formula & symmetry & system & theory & remark & result & observed \\
\hline
CaF2 & Fm-3m & (111) surface, 15.7 Å film & PBE & - & calculated band gap 6.66 eV & bulk CaF2 (Fm-3m): band gap 12.0 eV (approximate value) \\
SrSnP & P4/nmm & - & PBEsol & - & volume 27.7 Å³/atom & - \\
rock salt lead selenide & Fm$\bar{3}$m, cubic & (0 0 1) facet, 9.3 Å slab & SCAN & - & surface energy 0.29 J/m2 & - \\
VMoB4 & Pmmm & Nb substituting for V, 1 in 4 & PBEsol & - & density of states within about 0.4 eV of the Fermi level 0.446 states/eV per atom & - \\
tetragonal ordered Cs$_{1.5}$K$_{0.5}$TaCl$_6$ & P$\bar{4}$m2, tetragonal & - & PBE & - & density 3.521 g/cm³; mean distance to the nearest neighbour 2.704 Å; lattice constant a 7.426 Å; lattice constant c 10.48 Å; mean distance from Cs to its 12 nearest neighbours 3.731 Å; mean distance from K to its 12 nearest neighbours 3.670 Å & - \\
monoclinic ordered InCl$_{0.5}$I$_{0.5}$ & C2/m, monoclinic & - & PBEsol & - & mean distance from Cl to its 5 nearest neighbours 3.057 Å & - \\
YScInN3 & P3m1 & (11-20) surface, 5.0 Å film & r2SCAN & - & calculated band gap 0.73 eV & - \\
monoclinic ordered Si$_{2.5}$Ge$_{0.5}$C$_2$ & Cm, monoclinic & - & PBEsol & - & density of states within about 0.4 eV of the Fermi level 0.084 states/eV per atom & - \\
orthorhombic Sc$_2$InN$_3$ & Immm, orthorhombic & carbon on the nitrogen site (CN) (site 1 of 2), 1 of 15 replaced & r2SCAN & - & lattice constant a 3.242 Å; lattice constant b 4.587 Å; lattice constant c 9.604 Å; mean distance from the doped site to its 6 nearest neighbours 2.286 Å; change in volume per atom 0.830 % & - \\
FeAsS & P21/c & (001) surface, 8.0 Å film & LAK & doubtful & work function 4.90 eV & - \\
monoclinic GaB$_2$As$_3$ & Cm, monoclinic & neutral vacant boron site (VB), 30-atom supercell, referenced to the pure elements & PBE & - & defect formation energy 1.42 eV & - \\
PdMg3 & Pm-3m & (111) surface, 4.8 Å film & LDA & doubtful: it includes the strain energy of another functional's geometry & surface energy 1.06 J/m2 & - \\
2H-WTe2 & P63/mmc & sheet, 2 layers & rev-vdW-DF2 & - & hole mass (harmonic mean over directions) 0.422 m_e & - \\
Ir (iridium) & - & neutral vacancy (VIr), 27-atom supercell, referenced to the pure elements & MEAM (force field) & - & defect formation energy 3.50 eV & Ir (Fm-3m): vacancy formation energy 1.97 eV \\
HfNi2Sb & P63/mmc & - & LDA & - & density of states within about 0.4 eV of the Fermi level 0.600 states/eV per atom & - \\
rhombohedral ordered Ge$_{0.5}$Si$_{2.5}$N$_4$ & R$\bar{3}$m, rhombohedral & carbon on the nitrogen site (CN) (next to 4 Si), with 6.25% carbon & PBEsol & doubtful & net spin moment of the cell 0.120 μB; largest spin moment on one atom 0.064 μB & - \\
rock salt scandium monosulfide & Fm$\bar{3}$m, cubic & - & r2SCAN & - & lattice constant a 5.217 Å; density 3.602 g/cm³; mean distance to the nearest neighbour 2.609 Å; shortest distance between two atoms 2.609 Å & a = 5.192 Å (Guinier powder X-ray diffraction), density 3.66 g/cm³ (x-ray) \\
chalcopyrite lithium gallium telluride & I$\bar{4}$2d, tetragonal & - & PBEsol & - & volume 29.4 Å³/atom & - \\
monoclinic copper germanium sulfide & - & - & LDA & doubtful: the gap is so narrow that the bands may be crossed or inverted & calculated smallest direct gap 0.151 eV & band gap 1.65 eV (powder, 295 K, quantum-efficiency edge) \\
hexagonal La$_2$Sn & P6$_3$/mmc, hexagonal & (10$\bar{1}$0) facet, 19.7 Å slab & PBE & - & surface energy 0.78 J/m2 & - \\
Ga2NP & P-4m2 & O substituting for N, 1 in 8 & LDA & - & lattice constant a 3.516 Å; lattice constant c 4.884 Å; mean distance from the doped site to its 4 nearest neighbours 2.125 Å; change in volume per atom 0.680 % & - \\
orthorhombic NaAg$_2$BiTe$_4$ & Fmm2, orthorhombic & - & PET-OMAD-S (machine-learned potential) & - & volume 35.4 Å³/atom & - \\
Co3Ag3Cu3In2Pd & P3m1 & - & MACE-MPA-0 (machine-learned potential) & - & energy of formation 0.18 eV/atom & - \\
orthorhombic TiNbAl$_4$ & Amm2, orthorhombic & (0 1 0) facet, 7.8 Å slab & PBE & - & density of states within about 0.2 eV of the Fermi level 0.693 states/eV per atom & - \\
cubic Ag$_3$AsO$_4$ (silver arsenate) & P$\bar{4}$3n, cubic & germanium on the arsenic site (GeAs), 1 of 4 replaced & PET-OMat-S (machine-learned potential) & - & substitution energy -0.27 eV & - \\
monoclinic Mg$_2$ZnO$_3$ & P2$_1$/m, monoclinic & - & r2SCAN & - & volume 9.4 Å³/atom & - \\
MoGe2 & Pnma & (010) surface, 7.0 Å film & PBE & - & surface energy 1.72 J/m2 & - \\
monoclinic ordered Sb$_2$S$_{1.5}$Te$_{1.5}$ & Cm, monoclinic & neutral vacant sulfur site (VS) (site 2 of 3), 30-atom supercell, referenced to the pure elements & LDA & doubtful: it includes the strain energy of another functional's geometry & defect formation energy 2.25 eV & - \\
L12 AgPt$_3$ & - & manganese on the silver site (MnAg), 1 of 8 replaced & PBE & - & lattice constant a 3.988 Å; mean distance from the doped site to its 12 nearest neighbours 2.781 Å; change in volume per atom -0.612 % & - \\
trigonal BAs (boron arsenide) & P3m1, trigonal & atomically thin sheet, number of layers: 4 & HSE06@PBE & - & calculated band gap 1.01 eV & bulk BAs (zincblende, F-43m): band gap 1.82 eV \\
rhombohedral ordered Ga$_{0.5}$Al$_{0.5}$As$_{0.5}$Sb$_{0.5}$ & R3m, rhombohedral & (11$\bar{2}$0) facet, 8.3 Å slab & PBEsol & - & electron affinity 4.17 eV & - \\
orthorhombic HfNBr (hafnium nitride bromide) & Pmmn, orthorhombic & - & PET-OMAD-S+D3(BJ) (machine-learned potential) & - & volume 19.7 Å³/atom & volume 21.12 Å³/atom (diffraction) \\